{"compound": "hexagonal Mg₂Cl₃Br (112̄0)", "space_group": "P6̄m2, No. 187", "system": "8.6 Å film", "method": "GGA-PBEsol", "EA [eV]": 3.53}
{"compound": "orthorhombic SnTiO₄ (010)", "space_group": "Cmmm, No. 65", "system": "6.7 Å film", "method": "DFT-LDA", "EA [eV]": 5.38}
{"compound": "rhombohedral AlInS₃ (112̄0)", "space_group": "R3c, No. 161", "system": "6.3 Å film", "method": "GGA-PBEsol", "EA [eV]": 4.88}
{"compound": "AlN", "system": "sheet", "method": "DFT-LDA", "EA [eV]": 2.46}
{"compound": "α-GeSe", "space_group": "Pnma", "system": "sheet, 3 layers", "method": "HSE03", "EA [eV]": 3.50, "experimental value": "GeSe (Pnma): electron affinity 4.27 eV (ionisation energy less the band gap)"}
{"compound": "antifluorite PbMg₂ (110)", "system": "19.6 Å film", "method": "r²SCAN", "EA [eV]": 3.69}
{"compound": "monoclinic PtSnS₂Se₂", "space_group": "Pm, No. 6", "system": "two-dimensional structure, 2 layers", "method": "PBE+D3(BJ)", "remark": "doubtful", "EA [eV]": 4.45}
{"compound": "Mg2ZnO3", "space_group": "Immm", "system": "(001) surface, 4.5 Å film", "method": "GGA-PBE", "EA [eV]": 3.52}
{"compound": "o-HfO₂ (100)", "space_group": "Pca2₁, No. 29", "system": "10.5 Å film", "method": "GGA-PBEsol", "EA [eV]": 2.96, "experimental value": "HfO2 (phase not stated): electron affinity 2.7 eV"}
{"compound": "monoclinic Si₂GeN₄ (010)", "space_group": "P2₁/m, No. 11", "system": "7.4 Å film", "method": "GGA-PBEsol", "EA [eV]": 4.80}
{"compound": "thortveitite-type In₂Ge₂O₇ (110)", "space_group": "C2/m, No. 12", "system": "16.0 Å film", "method": "GGA-PBE", "EA [eV]": 5.88}
{"compound": "Al2TeSe", "space_group": "R3m", "system": "sheet, 1 layer", "method": "LDA+SOC", "remark": "doubtful", "EA [eV]": 4.08}
{"compound": "trigonal ZrPCl", "space_group": "P3m1, No. 156", "system": "two-dimensional structure, 2 layers", "method": "DFT-LDA", "remark": "doubtful", "EA [eV]": 3.91}
{"compound": "1T-HfSe₂", "system": "two-dimensional structure, 1 layer", "method": "PBE0@PBE", "EA [eV]": 4.31}
{"compound": "β-GaN (110)", "system": "9.7 Å film", "method": "PW91", "EA [eV]": 4.33, "experimental value": "GaN (P63mc): electron affinity 4.1 eV (n-type)"}
{"compound": "Bi2Te2S", "space_group": "R-3m", "system": "sheet, 1 layer", "method": "HSE06@PBE", "EA [eV]": 4.21}